IrO2 (iridium oxide) (P42/mnm), (110) in-plane biaxial strain of +2% by r2SCAN -> cell volume per atom 11.1 Å³/atom; vs experiment: unstrained IrO2 (P42/mnm): volume = 10.68 Å³/atom (diffraction)
InGa3Te2Se2 (P3m1), +2% [0001] uniaxial strain by r2SCAN+D3(BJ)-ATM -> cell volume per atom 29.3 Å³/atom